First-principles data

Measurements on Cu2Se (F-43m) find a = 5.84 Å (cubic F-43m). Measurements on Cu2Se (cubic, Fm-3m) find a density of 6.71 g/cm³.
Q: What does DFT (PBE) give for Cu2Se in F-43m?
A: The lattice parameter along the a axis is 5.818 angstrom, the D_calc is 6.951 g cm⁻³ and the avg. NN distance rNN is 2.519 angstrom.

Task: estimate the DFT (PBE) result for GaAlN2 in P3m1 (+1.2% biaxial strain in the (0001) plane).
Answer: lattice parameter along the a axis 3.210 angstrom, lattice constant c 15.33 angstrom, D_calc 4.541 g cm⁻³, avg. NN distance rNN 1.932 angstrom, shortest Ga nearest-neighbour distance 1.961 angstrom and distance from gallium to the furthest atom in its first coordination sphere 1.990 angstrom

Q: What does DFT (PBEsol) give for AuCuSn2 in P-31m (+2.4% strain applied along the [1-100] axis)?
A: The lattice parameter along the a axis is 7.463 angstrom, the lattice constant c is 5.227 angstrom, the D_calc is 10.04 g cm⁻³, the avg. NN distance rNN is 2.682 angstrom, the shortest Sn nearest-neighbour distance is 2.742 angstrom and the distance from tin to the furthest atom in its first coordination sphere is 2.861 angstrom.

Task: estimate the rev-vdW-DF2 result for NiBrI in R3m.
Answer: lattice parameter along the a axis 3.796 angstrom, lattice constant c 18.35 angstrom, D_calc 5.776 g cm⁻³ and avg. NN distance rNN 2.618 angstrom

Q: What does DFT (PBEsol) give for SnGe2SiO8 in C2 (under biaxial strain of -1.5% in the (100) plane)?
A: The lattice parameter along the a axis is 7.100 angstrom, the b lattice parameter is 6.908 angstrom, the lattice constant c is 7.309 angstrom, the D_calc is 3.892 g cm⁻³, the avg. NN distance rNN is 1.719 angstrom and the shortest Ge nearest-neighbour distance is 1.744 angstrom.

Q: What does DFT (PBE) give for Mn4PtHg in Pmc21?
A: The lattice parameter along the a axis is 3.980 angstrom, the b lattice parameter is 8.283 angstrom and the lattice constant c is 5.549 angstrom.

Q: What does DFT (PBE) give for Bi2TiAlO6 in P4/mmm?
A: The lattice parameter along the a axis is 3.895 angstrom, the lattice constant c is 7.768 angstrom, the D_calc is 8.296 g cm⁻³ and the avg. NN distance rNN is 2.074 angstrom.

Q: What does DFT (PBEsol) give for CoNiB in Fmmm?
A: The lattice parameter along the a axis is 4.152 angstrom, the b lattice parameter is 6.935 angstrom, the lattice constant c is 6.987 angstrom, the D_calc is 8.481 g cm⁻³, the avg. NN distance rNN is 2.097 angstrom and the shortest B nearest-neighbour distance is 2.076 angstrom.

Task: estimate the DFT (r2SCAN) result for YAl2BN4 in Cm (at 6 GPa).
Answer: lattice parameter along the a axis 10.93 angstrom, b lattice parameter 2.946 angstrom, lattice constant c 4.745 angstrom, D_calc 4.572 g cm⁻³, avg. NN distance rNN 1.795 angstrom and mean Y-site bond distance (CN = 3) 2.277 angstrom

Q: What does DFT (PBE) give for Sc2AlGaO6 in R-3 (at 15 GPa)?
A: The lattice parameter along the a axis is 5.135 angstrom, the lattice constant c is 12.65 angstrom, the D_calc is 4.873 g cm⁻³, the avg. NN distance rNN is 1.903 angstrom and the mean Sc-site bond distance (CN = 3) is 2.013 angstrom.

Q: What does DFT (PBEsol) give for YHfFe4 in F-43m (FM spin arrangement)?
A: The lattice parameter along the a axis is 7.000 angstrom, the D_calc is 9.503 g cm⁻³ and the avg. NN distance rNN is 2.609 angstrom.

When unstrained Zr2Rh (I4/mcm) is measured, a = 6.496, c = 5.605 Å.
Task: estimate the DFT (r2SCAN) result for CuAl2-type Zr2Rh (under biaxial strain of -2.25% in the (001) plane).
Answer: lattice parameter along the a axis 6.346 angstrom, lattice constant c 5.791 angstrom, D_calc 8.126 g cm⁻³, avg. NN distance rNN 2.769 angstrom, shortest Rh nearest-neighbour distance 2.769 angstrom and distance from rhodium to the furthest atom in its first coordination sphere 2.896 angstrom

When RbI (cubic, Fm-3m) at ambient pressure is measured, the density is 3.55 g/cm³ (298 K).
Task: estimate the DFT (PBE) result for RbI in P63/mmc (at 1 GPa).
Answer: lattice parameter along the a axis 5.004 angstrom, lattice constant c 8.895 angstrom, D_calc 3.656 g cm⁻³, avg. NN distance rNN 3.646 angstrom and mean Rb-site bond distance (CN = 6) 3.646 angstrom

Experimentally, SiSe2 (Ibam) has a = 5.76, b = 6.03, c = 9.76 Å (diffraction, on the paper's own axes). Experimentally, unstrained SiSe2 (Ibam) has a density of 3.65 g/cm³.
Q: What does PBE+D3(BJ) give for SiSe2 in Ibam (-1.5% biaxial strain in the (100) plane)?
A: The lattice parameter along the a axis is 5.904 angstrom, the b lattice parameter is 9.324 angstrom, the lattice constant c is 5.751 angstrom, the D_calc is 3.903 g cm⁻³, the avg. NN distance rNN is 2.292 angstrom and the shortest Si nearest-neighbour distance is 2.292 angstrom.

Task: estimate the DFT (PBEsol) result for Ba2HfZrO6 in P4/mmm.
Answer: lattice parameter along the a axis 4.172 angstrom, lattice constant c 8.347 angstrom, D_calc 7.319 g cm⁻³, avg. NN distance rNN 2.254 angstrom, shortest Hf nearest-neighbour distance 2.072 angstrom and distance from hafnium to the furthest atom in its first coordination sphere 2.086 angstrom

Task: estimate the PBE+U result for SrCoGeO4 in Pnma.
Answer: lattice parameter along the a axis 11.89 angstrom, b lattice parameter 6.727 angstrom and lattice constant c 5.083 angstrom

Task: estimate the DFT (PBE) result for In3As2Sb in Imm2.
Answer: lattice parameter along the a axis 4.485 angstrom, b lattice parameter 13.45 angstrom, lattice constant c 6.329 angstrom, D_calc 5.359 g cm⁻³, avg. NN distance rNN 2.709 angstrom and shortest Sb nearest-neighbour distance 2.832 angstrom

Q: What does DFT (PBE) give for TeSe2 in P43212 (under biaxial strain of -1% in the (110) plane)?
A: The lattice parameter along the a axis is 6.469 angstrom, the lattice constant c is 9.083 angstrom, the D_calc is 4.990 g cm⁻³, the avg. NN distance rNN is 2.619 angstrom, the shortest Te nearest-neighbour distance is 2.618 angstrom and the distance from tellurium to the furthest atom in its first coordination sphere is 2.812 angstrom.

In experiments on K2SiF6 (Fm-3m), a = 8.142 Å (diffraction) and the density is 2.665 g/cm³ (cubic, 290 K).
Task: estimate the DFT (LDA) result for K2SiF6 in Fm-3m.
Answer: lattice parameter along the a axis 7.786 angstrom, D_calc 3.100 g cm⁻³, avg. NN distance rNN 1.933 angstrom, shortest K nearest-neighbour distance 2.764 angstrom and distance from potassium to the furthest atom in its first coordination sphere 2.764 angstrom

Experimentally, Ti (P6/mmm) has a = 4.614, c = 2.832 Å (omega, polycrystal, metastable phase retained after 11 GPa shock, high purity, neutron diffraction). Experimentally, Ti (phase not stated) has a density of 4510 kg/m³ (100 K).
Q: What does DFT (r2SCAN) give for Ti in P6/mmm?
A: The lattice parameter along the a axis is 4.570 angstrom, the lattice constant c is 2.825 angstrom, the D_calc is 4.667 g cm⁻³ and the avg. NN distance rNN is 2.701 angstrom.

Q: What does DFT (PBE) give for KTe2O6 in Fd-3m?
A: The lattice parameter along the a axis is 10.50 angstrom, the D_calc is 4.474 g cm⁻³ and the avg. NN distance rNN is 2.133 angstrom.

Task: estimate the DFT (LDA) result for HfWO4 in P21/c.
Answer: lattice parameter along the a axis 5.662 angstrom, b lattice parameter 4.805 angstrom, lattice constant c 5.696 angstrom, D_calc 10.19 g cm⁻³, avg. NN distance rNN 1.996 angstrom and lattice parameter β (conventional cell) 116.3 °

Experimentally, Ca3SiO5 (R3m) has a = 7.15, c = 25.56 Å (hatrurite) and a density of 3.224 g/cm³ (hexagonal).
Task: estimate the DFT (PBE) result for rhombohedral alite (Ca3SiO5).
Answer: lattice parameter along the a axis 7.172 angstrom, lattice constant c 25.42 angstrom, D_calc 3.013 g cm⁻³ and avg. NN distance rNN 1.969 angstrom

Experimentally, unstrained SiO2 (cristobalite, P41212) has a density of 2.26 g/cm³ (X-ray density, phase in fly ash sintered at 1200 C, X-ray diffraction). Experimentally, unstrained SiO2 (α-cristobalite, P41212) has a = 4.971, c = 6.928 Å (296 K).
Q: What does DFT (PBEsol) give for alpha-cristobalite SiO2 (under biaxial strain of +0.75% in the (001) plane)?
A: The lattice parameter along the a axis is 5.084 angstrom, the lattice constant c is 7.055 angstrom, the D_calc is 2.189 g cm⁻³, the avg. NN distance rNN is 1.620 angstrom, the shortest Si nearest-neighbour distance is 1.620 angstrom and the distance from silicon to the furthest atom in its first coordination sphere is 1.620 angstrom.

Q: What does r2SCAN+D3(BJ) give for In2Ga2SSe3 in P3m1 (-1% biaxial strain in the (0001) plane)?
A: The lattice parameter along the a axis is 3.802 angstrom, the lattice constant c is 16.49 angstrom, the D_calc is 5.133 g cm⁻³, the avg. NN distance rNN is 2.511 angstrom, the shortest Ga nearest-neighbour distance is 2.397 angstrom and the distance from gallium to the furthest atom in its first coordination sphere is 2.470 angstrom.

Q: What does DFT (r2SCAN) give for RuGe2 in Cmce (under biaxial strain of -2% in the (001) plane)?
A: The lattice parameter along the a axis is 11.59 angstrom, the b lattice parameter is 5.610 angstrom, the lattice constant c is 5.914 angstrom, the D_calc is 8.513 g cm⁻³, the avg. NN distance rNN is 2.519 angstrom and the shortest Ge nearest-neighbour distance is 2.468 angstrom.

In experiments on Zn3P2 (tetragonal D5_9 type, P42/nmc), the density is 4.55 g/cm³.
Task: estimate the DFT (r2SCAN) result for Zn3P2 in Pn-3m.
Answer: lattice parameter along the a axis 5.647 angstrom, D_calc 4.760 g cm⁻³ and avg. NN distance rNN 2.445 angstrom

Q: What does PBE+D3(BJ) give for TiReS2Se2 in P-6m2 (under biaxial strain of -1.5% in the (0001) plane)?
A: The lattice parameter along the a axis is 3.260 angstrom, the lattice constant c is 11.77 angstrom, the D_calc is 6.993 g cm⁻³, the avg. NN distance rNN is 2.466 angstrom, the shortest Re nearest-neighbour distance is 2.520 angstrom and the distance from rhenium to the furthest atom in its first coordination sphere is 2.520 angstrom.

Q: What does DFT (PBEsol) give for a 2D form of Hf2TiSnS8?
A: The lattice parameter along the a axis is 3.552 angstrom, the b lattice parameter is 12.34 angstrom, the avg. NN distance rNN is 2.472 angstrom, the height difference Δz between the highest and lowest atoms is 3.268 angstrom, the shortest Ti nearest-neighbour distance is 2.405 angstrom and the distance from titanium to the furthest atom in its first coordination sphere is 2.447 angstrom.

As measured, GdH3O3 (P63/m) has a = 6.3, c = 3.61 Å (hexagonal) and a density of 5.56 g/cm³.
Task: estimate the DFT (PBE) result for hexagonal GdH3O3.
Answer: lattice parameter along the a axis 6.415 angstrom, lattice constant c 3.621 angstrom, D_calc 5.359 g cm⁻³ and avg. NN distance rNN 1.187 angstrom

Q: What does PBE+U give for Mn4VO8 in C2/m?
A: The lattice parameter along the a axis is 10.56 angstrom, the b lattice parameter is 5.883 angstrom, the lattice constant c is 4.995 angstrom and the lattice parameter β (conventional cell) is 110.4 °.

Task: estimate the DFT (PBE) result for CuPt-ordered GaP0.5As0.5 (+2.4% strain applied along the [0001] axis).
Answer: lattice parameter along the a axis 3.962 angstrom, lattice constant c 19.96 angstrom, D_calc 4.505 g cm⁻³, avg. NN distance rNN 2.431 angstrom, shortest Ga nearest-neighbour distance 2.420 angstrom and distance from gallium to the furthest atom in its first coordination sphere 2.525 angstrom